1. NaAlAsH [P6₃mc, #186]: DFT (r2SCAN) mean atomic volume 18.6 Å^3/atom
2. LaAgZnIn [F-43m, #216]: WC (remark: doubtful: it includes the strain energy of another functional's geometry) E_form -0.35 eV atom⁻¹
3. Li₂Be₂PAs [P-6m2, #187]: rSCAN E_form -0.60 eV atom⁻¹
4. orthorhombic nickel germanide, +1.6% biaxial strain in (010), no Poisson relaxation: MACE-MPA-0 (machine-learned potential) lowest q = 0 optical phonon frequency ν_opt (minus sign if imaginary) 93.44 1/cm
5. Zn₃PtSn₈ [Pm-3m, #221]: r2SCAN+SOC mean atomic volume 24.3 Å^3/atom
6. Rb₂PdAsP [P2₁/m, #11], +2.4% biaxial strain in (001), no Poisson relaxation: DFT-PBEsol (remark: doubtful) direction-averaged optical dielectric constant 7.290, polarization-averaged long-wavelength refractive index 2.700
7. Cs₃AgO [P6₃/mmc, #194]: DFT (r2SCAN) direction-averaged optical dielectric constant 4.747, polarization-averaged long-wavelength refractive index 2.179
8. GeSeS [P2/m]: rVV10 bulk elastic modulus 38 GPa
9. ScSnTe3 [P-31m]: rev-vdW-DF2 mean atomic volume 33.2 Å^3/atom
10. YTaAs [I4/mmm], +0.75% biaxial strain in the (001) plane: DFT (r2SCAN) strain component in the direction normal to (001) -0.465 %
11. TiV2TaSi4 [Pmm2]: PET-OMat-S (machine-learned potential) mean atomic volume 14.4 Å^3/atom
12. Sn2NiF6 [P-3]: rVV10 bulk elastic modulus 43 GPa
13. Ti2Cr [Cmcm], -1.2% uniaxial strain along [010]: PET-MAD-S 1.6 (machine-learned potential) lowest q = 0 optical phonon frequency ν_opt (minus sign if imaginary) 126.4 1/cm
14. SrGa2O4 [C2]: DFT (LDA) electron band mass 0.34 m0
15. Zr₂NiAl [Pmm2, #25]: hybrid DFT (HSE06) E_form -0.33 eV atom⁻¹
16. Hf₃TiBi₂P₂ [P3m1, #156]: DFT-PBEsol bulk elastic modulus 120 GPa
17. BaSc₂O₂ [I4/mmm, #139]: hybrid DFT (HSE06) second-order elastic constant C33 59.18 GPa, second-order elastic constant C44 11.94 GPa, Hill-averaged Poisson ratio 0.247, vL (polycrystal) 4.627 km/s, transverse sound velocity vt of the polycrystalline aggregate 2.681 km/s, θD^el 305.1 K
18. B₂NP [P-4m2, #115]: TASK hole effective mass (harmonic mean over directions) 0.249 m0
19. VCr₃ [Fm-3m, #225]: DFT (r2SCAN) unit-cell edge length a 5.711 angstrom, volumetric mass density 7.380 g/cm³, nearest-neighbor distance averaged over all atoms 2.473 angstrom
20. Sc2AgSn [Fm-3m]: PET-OMAD-S (machine-learned potential) bulk elastic modulus 81 GPa
21. Sc₃Au₂Cu [P4/mmm, #123]: LAK D(E) averaged from about 0.2 eV below to about 0.2 eV above EF 0.613 states/eV per atom
22. lutetium tantalate [Cmc2₁, #36], in the LaTaO₄ lattice: DFT-PBEsol direction-averaged optical dielectric constant 4.797, polarization-averaged long-wavelength refractive index 2.190; vs measured: unstrained LuTaO4 (M'-type fergusonite, P2/a, P2/c): electronic permittivity = 4.18 (ceramic, 300 K, infrared reflectivity fit)
23. Sr₃Ca₃SnS₈ [R-3m, #166], -1.5% uniaxial strain parallel to [11-20]: DFT-PBEsol (remark: doubtful) direction-averaged optical dielectric constant 5.129, polarization-averaged long-wavelength refractive index 2.265
24. CdCuAg4 [C2/m]: DFT-PBEsol computed E_gap 0.00 eV
25. alpha-oxygen [C2/m, #12], under an applied pressure of 4.5 GPa: r2SCAN+SOC net magnetization 1.00 μ_B/atom
26. Os4Si3Ge [R3]: PET-OMAD-S (machine-learned potential) G_VRH 59.80 GPa, polycrystalline Young's modulus (Hill) 162.4 GPa, second-order elastic constant C11 333.2 GPa, second-order elastic constant C12 143.1 GPa, second-order elastic constant C13 105.1 GPa, second-order elastic constant C33 343.1 GPa
27. Ti₂Ir₂BiSb [P-4m2, #115]: B3PW91 mean atomic volume 19.8 Å^3/atom
28. CdZn5S5Se [P3m1]: Stillinger-Weber (force field) (remark: without LO-TO splitting) highest phonon wavenumber at q = 0 (without LO–TO splitting) 461 1/cm
29. Pb₅S₂SeTe₂ [C2/m, #12]: hybrid DFT (HSE06) computed E_gap 0.94 eV
30. BaMgPH [P3m1, #156]: DFT-PBEsol mean atomic volume 20.3 Å^3/atom
31. La₂FeZnO₆ [R-3, #148]: mBEEF largest local magnetic moment (spin contribution) 1.751 Bohr magnetons
32. LiCu₂VS₃Se [Cm, #8]: HSEsol G_VRH 13.68 GPa, polycrystalline Young's modulus (Hill) 35.04 GPa, maximum zone-centre vibrational frequency of the computational cell 494.8 1/cm, excess enthalpy over a mechanical mixture of R3m Cu₃VS₃Se and R3m Li₃VS₃Se -3.143 meV/atom, Hill-averaged Poisson ratio 0.281, vL (polycrystal) 3.609 km/s